Crystal & Symmetry & Case & Method & Remark & Result & experiment \\
\hline
ScAlO$_3$ & C2/m, #12 & - & DFT-r2SCAN & - & calculated density 3.55 g cm⁻³; signed distance to the hull of all other phases (positive above) 30 meV/atom; cohesive energy E$_c$ 6.78 eV per atom & ScAlO3 (perovskite, Pnma): density = 4.28 g/cm³ \\
B4CN2 & Imma & - & anisotropic Eliashberg theory in r2SCAN & - & anisotropic Migdal–Eliashberg critical temperature T$_c$ calculated with r²SCAN 1.4 K & - \\
MgPtSn & P6$_3$mc, #186 & - & DFT-r2SCAN & - & mean imaginary relative permittivity ε″ due to interband transitions in the 800–2500 nm range 19.6; volume-normalized absorption cross-section of a small spherical particle in water, averaged over λ = 700–1350 nm 4.2 μm² per μm³; volume-normalized absorption cross-section of a small spherical particle in water, averaged over λ = 400–700 nm 24.1 μm² per μm³ & - \\
Mo2CH & R-3m & - & DFT-r2SCAN & - & V/N 9.5 Å³/atom & - \\
Fe$_2$O$_3$ & C2/m, #12 & - & r2SCAN+U & - & maximum local magnetic moment 3.81 μ_B; magnetisation μ$_{0M}$ 0.00 T; energy change from FM to the most stable non-FM ordering -249.8 meV per magnetic atom & Fe2O3 (cubic spinel, Fd-3m): saturation magnetisation = 0.503 T (approximate, acicular particles); Fe2O3 (α, R-3c): ordered moment = 4.9 μB (for Fe, 4.2 K) \\
W14O37N & Pmmm & no spin & DFT-r2SCAN & - & calculated density 7.53 g cm⁻³; cohesive energy E$_c$ 6.46 eV per atom; density of states at the Fermi energy 0.214 per eV per atom & - \\
Cr2Te2Se & R-3m & - & r2SCAN+rVV10 & - & calculated min. direct gap 1.13 eV; calculated electronic band gap E$_g$ with SOC included 0.27 eV & - \\
SrMnO$_3$ & Pm-3m, #221 & - & r2SCAN+U & without LO-TO splitting & maximum zone-center phonon frequency (no LO-TO splitting) 500 cm-1 & highest zone-centre phonon = 508 cm⁻¹ (polycrystal, 95.8% dense, 80 K, Raman) \\
CuGe2P3 & Imm2 & - & r2SCAN+rVV10 & - & calculated density 4.41 g cm⁻³; signed distance to the hull of all other phases (positive above) 5 meV/atom; cohesive energy E$_c$ 3.95 eV per atom & CuGe2P3 (phase not stated): density = 4.318 g/cm³ \\
DyNi4B & P6/mmm & - & DFT-r2SCAN & - & highest Γ-point phonon frequency without LO–TO splitting 637 cm-1; lowest optic-mode frequency ω$_{opt}$,min 83 cm-1; RMS phonon frequency 284 cm-1 & - \\
CdGa$_3$(CN$_2$)N$_3$ & P3m1, #156 & - & DFT-HSE06 & - & calculated bandgap 2.34 eV & - \\
Al2BiSb & R3m & temperature: 300, mass of: Bi, mass: 121.8 & Boltzmann equation in r2SCAN+rVV10, with Bi's mass set to 121.8 & - & r2SCAN Boltzmann-transport lattice thermal conductivity κ$_{lat}$ at 300 K, averaged over x, y and z, with the mass of one element artificially changed 36.08 W/(m·K); maximum directional κ$_L$ at 300 K from the r2SCAN phonon Boltzmann transport equation with one element's mass modified 36.90 W/(m·K); κ$_{lat}$ along the lowest-conductivity axis (T = 300 K, BTE, r²SCAN, mass of one atomic species changed) 34.43 W/(m·K); lattice thermal conductivity anisotropy κ$_{max}$/κ$_{min}$ at 300 K with one element's mass changed (BTE, r2SCAN) 1.07; isotopically pure average lattice thermal conductivity at 300 K (r2SCAN, BTE, one element's mass changed) 36.53 W/(m·K); r²SCAN BTE mode-averaged phonon linewidth normalized by frequency at 300 K with mass substitution on one element 0.24 % & - \\